DFT results

monoclinic Sc<sub>2</sub>V<sub>3</sub>Si<sub>4</sub> [No. 14] | r2SCAN | calculated E<sub>gap</sub> 0.00 eV
tetragonal zinc cyanamide (ZnCN<sub>2</sub>) [No. 122] | DD-r²SCANH with spin-orbit coupling | calculated E<sub>gap</sub> 6.08 eV; vs experiment: band gap 4.32 eV (indirect gap)